compound & space group & case & functional & remark & result & experimental value \\
\hline
RuPt$_{2}$NiSi$_{2}$ & R$\bar{3}$m & - & LDA & - & lattice parameter a 3.287 Å; lattice constant c 27.50 Å; density 11.73 g/cm³; avg. NN distance r$_{NN}$ 2.376 Å; shortest bond length from Ni to its first coordination sphere 2.299 Å; longest Ni bond length in the first coordination shell 2.299 Å & - \\
TaMoS$_{3}$Se & P3m1 & - & rev-vdW-DF2 & - & lattice parameter a 3.279 Å; lattice constant c 12.39 Å; density 6.505 g/cm³; avg. NN distance r$_{NN}$ 2.465 Å; shortest bond length from Ta to its first coordination sphere 2.465 Å; longest Ta bond length in the first coordination shell 2.468 Å & - \\
Mg$_{3}$CdZn$_{4}$O$_{8}$ & Pm & +2% uniaxial deformation along [001] & PBEsol & - & lattice parameter a 5.605 Å; length of lattice vector b 3.265 Å; lattice constant c 11.09 Å; density 4.793 g/cm³; avg. NN distance r$_{NN}$ 1.986 Å; shortest bond length from Mg to its first coordination sphere 1.966 Å & - \\
Cu$_{2}$PI & P$\bar{6}$m2 & - & PBE+D3(BJ) & - & lattice parameter a 4.063 Å; lattice constant c 18.59 Å; density 5.342 g/cm³; avg. NN distance r$_{NN}$ 2.392 Å; shortest bond length from Cu to its first coordination sphere 2.281 Å; longest Cu bond length in the first coordination shell 2.702 Å & - \\
Sc$_{5}$NiSb$_{3}$ & P6$_{3}$/mcm & - & PBE & - & lattice parameter a 8.583 Å; lattice constant c 5.983 Å; density 5.645 g/cm³; avg. NN distance r$_{NN}$ 2.808 Å & - \\
elemental sulfur & P3$_{1}$21 & - & PBE+D3(BJ) & doubtful & lattice parameter a 4.326 Å & - \\
ordered Hf$_{0.25}$Zr$_{0.75}$O$_{2}$ & P$\bar{4}$m2 & +3.6% uniaxial deformation along [001] & PBE & - & lattice parameter a 3.605 Å; lattice constant c 10.93 Å; density 6.783 g/cm³; avg. NN distance r$_{NN}$ 2.063 Å; shortest bond length from O to its first coordination sphere 2.059 Å; longest O bond length in the first coordination shell 2.065 Å & - \\
tantalum heminitride & I4$_{1}$/amd & - & PBEsol & - & lattice parameter a 4.376 Å; lattice constant c 8.135 Å; density 16.03 g/cm³; avg. NN distance r$_{NN}$ 2.146 Å & Ta2N (hexagonal, P63/mmc): density = 15600 kg/m³ \\
ScIn$_{2}$AlO$_{6}$ & R3 & - & PBEsol & - & lattice parameter a 5.276 Å; lattice constant c 14.05 Å; density 5.846 g/cm³; avg. NN distance r$_{NN}$ 1.990 Å; shortest bond length from In to its first coordination sphere 2.101 Å; longest In bond length in the first coordination shell 2.275 Å & - \\
La$_{2}$YLuO$_{6}$ & P3m1 & - & PBE & - & lattice parameter a 3.798 Å; lattice constant c 12.06 Å; density 7.029 g/cm³; avg. NN distance r$_{NN}$ 2.316 Å; shortest bond length from O to its first coordination sphere 2.180 Å; longest O bond length in the first coordination shell 3.125 Å & - \\
Bi3SbTe6 & R3m & -1% biaxial strain in the (0001) plane & PBE+D3(BJ) & - & lattice parameter a 4.315 Å; lattice constant c 60.97 Å; density 7.674 g/cm³; avg. NN distance r$_{NN}$ 3.075 Å; shortest bond length from Te to its first coordination sphere 3.009 Å; longest Te bond length in the first coordination shell 3.231 Å & - \\
Sn3S5Se & P3m1 & -1.5% uniaxial strain along [0001] & PBE+D3(BJ) & - & lattice parameter a 3.698 Å; lattice constant c 17.21 Å; density 4.851 g/cm³; avg. NN distance r$_{NN}$ 2.599 Å; shortest bond length from Se to its first coordination sphere 2.683 Å; longest Se bond length in the first coordination shell 2.683 Å & - \\
Ni$_{6}$GaSn & P$\bar{6}$m2 & - & PBE & - & lattice parameter a 5.214 Å; lattice constant c 4.170 Å; density 9.144 g/cm³; avg. NN distance r$_{NN}$ 2.536 Å; shortest bond length from Ni to its first coordination sphere 2.486 Å; longest Ni bond length in the first coordination shell 2.728 Å & - \\
ordered Sn$_{0.875}$Ge$_{0.125}$ & P$\bar{4}$3m & - & PBE & - & lattice parameter a 6.548 Å; density 5.344 g/cm³; avg. NN distance r$_{NN}$ 2.789 Å; shortest bond length from Sn to its first coordination sphere 2.742 Å; longest Sn bond length in the first coordination shell 2.868 Å & - \\
MoRuSe2Te2 & P2/m & at 2 GPa & PBE & - & lattice parameter a 5.519 Å; length of lattice vector b 3.614 Å; lattice constant c 6.437 Å; density 7.902 g/cm³; avg. NN distance r$_{NN}$ 2.554 Å; shortest bond length from Te to its first coordination sphere 2.603 Å & - \\
Nb$_{3}$V$_{2}$N$_{5}$ & I4/mmm & - & PBEsol & - & lattice parameter a 3.027 Å; lattice constant c 21.36 Å; density 7.644 g/cm³; avg. NN distance r$_{NN}$ 2.102 Å; shortest bond length from Nb to its first coordination sphere 2.137 Å; longest Nb bond length in the first coordination shell 2.253 Å & - \\
In$_{8}$SeS$_{4}$Te$_{3}$ & Cmm2 & +0.75% uniaxial deformation along [001] & PBEsol & - & lattice parameter a 6.756 Å; length of lattice vector b 11.41 Å; lattice constant c 11.29 Å; density 5.755 g/cm³; avg. NN distance r$_{NN}$ 2.766 Å; shortest bond length from In to its first coordination sphere 2.499 Å & - \\
TmSm2Fe2Si3 & Cmcm & - & PBE & - & lattice parameter a 4.080 Å; length of lattice vector b 10.90 Å; lattice constant c 13.60 Å & - \\
AlBN$_{2}$ & P3m1 & -3% uniaxial deformation along [11$\bar{2}$0] & PBEsol & - & lattice parameter a 2.862 Å; lattice constant c 4.688 Å; density 3.362 g/cm³; avg. NN distance r$_{NN}$ 1.626 Å; shortest bond length from N to its first coordination sphere 1.515 Å; longest N bond length in the first coordination shell 1.893 Å & - \\
ScNiP & Pnma & - & PBE & - & lattice parameter a 6.335 Å; length of lattice vector b 3.740 Å; lattice constant c 7.086 Å & - \\
Ba2Bi2O5 & P21/c & - & r2SCAN & - & lattice parameter a 7.415 Å; length of lattice vector b 7.543 Å; lattice constant c 6.166 Å; density 7.569 g/cm³; avg. NN distance r$_{NN}$ 2.212 Å; β (conventional cell) 100.6 deg & a = 7.341, b = 7.579, c = 6.072 Å (synchrotron X-ray and neutron powder diffraction, on the paper's own axes) \\
Na4InFe3O8 & C2/m & - & PBE+U & - & lattice parameter a 10.83 Å; length of lattice vector b 6.235 Å; lattice constant c 6.536 Å; β (conventional cell) 123.5 deg & - \\
Mo2CoNiSi8 & P2/m & - & PBE & - & lattice parameter a 6.397 Å; length of lattice vector b 3.677 Å; lattice constant c 7.671 Å; density 5.120 g/cm³; avg. NN distance r$_{NN}$ 2.334 Å; β (conventional cell) 106.2 deg & - \\
TiPtSe2Te2 & P-3m1 & at 3 GPa & rev-vdW-DF2 & - & lattice parameter a 3.774 Å; lattice constant c 11.04 Å; density 8.004 g/cm³; avg. NN distance r$_{NN}$ 2.631 Å; shortest bond length from Te to its first coordination sphere 2.653 Å; longest Te bond length in the first coordination shell 2.653 Å & - \\